According to hybrid DFT (HSE06), the (100) facet of Mg2SnSiN4 (space group I-4) (11.8 Å slab) has a calculated E_g (direct) of 0.725 eV.
Experimentally, TaS2 (P-3m1) has a work function of 5.2 eV. According to optB88-vdW, a sheet of 1T-TaS2 (space group P-3m1) (2 layers) has a vacuum work function of 5.3 eV.
At the DFT-PBEsol level, CaRuO3 (space group Pnma) shows an average DOS within approximately ±0.4 eV of the Fermi level of 0.669 states/eV per atom, a spin polarisation in the vicinity of the Fermi level of -13.23 % and a largest on-site spin moment of 0.632 μ_B.
As measured, GeO2 (P42/mnm) has a volume of 9.23 Å³/atom (diffraction). According to PET-MAD-S 1.6 (machine-learned potential), cristobalite-type GeO2 (space group P41212) has a cell volume per atom of 15 Å^3/atom.
At the DFT (r2SCAN) level, ScGaIn2O6 (space group R3) shows a highest zone-center phonon frequency of the computed cell of 637.5 cm⁻¹.
According to DFT-PBEsol, Cu2GaAlO4 (space group P-3m1) has a static relative permittivity of 10.
In experiments on CsI (B2, Pm-3m), the formation enthalpy is -336.7 kJ/mol (298 K). According to PBE+D3(BJ), CsI (space group Fm-3m) (remark: doubtful: it includes the strain energy of another functional's geometry) has a heat of formation of -1.8 eV per atom.
At the SevenNet-0 (machine-learned potential) level, In3AsSb2 (space group P3m1) shows a cell volume per atom of 34 Å^3/atom.
As measured, undoped Gd2O3 (cubic, Ia-3) has a band gap of 5.4 eV. According to DFT (r2SCAN), a neutral H interstitial in hexagonal Gd2O3 (space group P-3m1) (30-atom cell) has a calculated maximum bandgap in the neighbourhood of the Fermi energy of 3.952 eV and a calculated gap between the highest occupied and lowest unoccupied levels of 0.000 eV.
According to DFT-PBEsol, NbMoB4 (space group P6/mmm) has a K_0 of 312 GPa.
In experiments on InN (P63mc), the electron affinity is 5.7 eV. At the DFT-PBEsol level, the (11-20) facet of hexagonal InN (5.3 Å slab) shows a conduction band minimum below the vacuum level of 4.9 eV.
At the DFT-PBE level, a neutral N vacancy (next to 3 Si) in Ge3Si3N8 (space group R3) (28-atom cell) shows a total spin moment per cell of 1 μ_B and a largest on-site spin moment of 0.099 μ_B.
According to DFT-PBEsol, the (11-20) surface of Zn5S3Se2 (space group R3m) (3.9 Å film) has an average nearest-neighbor distance of 2.277 Å, a slab thickness between the outermost nuclei of 2.551 Å and a shortest interatomic distance of 2.235 Å.
At the HSE06@PBE level, La4HfZr2O12 (space group R-3) shows a calculated band gap of 6.0 eV.
At the DFT (r2SCAN) level, the neutral Pb vacancy (site 2 of 2) in Pb2MoWO8 (space group I-4) (pure-element reservoirs, 24-atom supercell) shows a defect formation energy of 5.7 eV.
At the DFT (r2SCAN) level, La2Zn6Pb3Si (space group P-6m2) (remark: doubtful: the cell and its end members may not have kept one structure) shows an energy of mixing ΔE_mix (reference states: LaZn3Si2 and LaZn3Pb2, both in space group P6/mmm) of 20.53 meV per atom.
At the DFT-PBE level, the (010) facet of CoAgAs4 (space group P21/c) (9.0 Å slab) shows an average DOS within approximately ±0.2 eV of the Fermi level of 0.461 states/eV per atom.
At the GFN1-xTB (tight binding) level, TiMo2TaS8 (space group Pmm2) shows an average DOS within approximately ±0.4 eV of the Fermi level of 0.702 states/eV per atom.
At the DFT-PBE level, W2Re2S4Te3Se (space group Pm) shows a magnetic moment of 0.0 μB/atom.
According to HSE06@PBE, the (010) facet of BaSeO3 (space group P21/m) (8.5 Å slab) has a calculated E_g (direct) of 5.050 eV.
At the DFT-PBE level, a P-for-N substitution (site 1 of 2) in Hf4N3 (space group I4/mmm) (16.7% P substitution) shows an average DOS within approximately ±0.4 eV of the Fermi level of 0.472 states/eV per atom.
According to DFT-PBEsol, an Au-for-Zn substitution in NaZnSb (space group P4/nmm) (1 of 8 replaced) has an energy of substitution of -0.1 eV.
At the GFN1-xTB (tight binding) level, Si4SnGe3 (space group Fmm2) shows a K_0 of 79 GPa.
At the rigid-ion Morse (force field) level, BaCaSn2O6 (space group Fm-3m) shows a Hill-averaged shear modulus G_H of 93.43 GPa, a Hill-averaged Young's modulus of 233.6 GPa, a highest zone-center phonon frequency of the computed cell of 874.0 cm⁻¹, a Poisson's ratio (Voigt–Reuss–Hill average) of 0.250, a longitudinal sound velocity v_l (polycrystalline) of 6.686 km/s and a transverse acoustic velocity v_T in polycrystalline form of 3.860 km/s.
According to PET-OMat-S (machine-learned potential), Mn substituting for Ga (site 3 of 4) in InGa2N3 (space group P3m1) (1 in 12) has an energy of substitution of 1.6 eV.
At the HSE06@PBE level, the (11-20) facet of LaBiS3 (space group P3m1) (4.6 Å slab) shows a calculated E_g (direct) of 2.308 eV.
According to DFT-PBEsol, a neutral lattice vacancy in Ru (space group Fm-3m) (27-atom supercell) has an average DOS within approximately ±0.4 eV of the Fermi level of 1.053 states/eV per atom.
According to DFT (LDA), a freestanding sheet of InGa3S4 (remark: doubtful: it includes the strain energy of another functional's geometry) has a heat of formation of -0.7 eV per atom.
According to hybrid DFT (HSE06), Bi4SeTe5 (space group P2/m) has a calculated band gap of 0.6 eV.
At the PBE+D3(BJ) level, Cs2Pb2I5Br (space group I4/mmm) (remark: doubtful: it includes the strain energy of another functional's geometry) shows a heat of formation of -1.3 eV per atom.
According to DFT-PBEsol, the (100) facet of Hf2PbSi (space group Pmn21) (7.9 Å slab) has a vacuum work function of 3.9 eV.
In the lab, undoped GaN (wurtzite, P63mc) shows a band gap of 3.4 eV (optical). According to DFT-PBE, the neutral Ga vacancy in hexagonal GaN (36-atom supercell) has a calculated maximum bandgap in the neighbourhood of the Fermi energy of 1.464 eV and a calculated gap between the highest occupied and lowest unoccupied levels of 0.072 eV.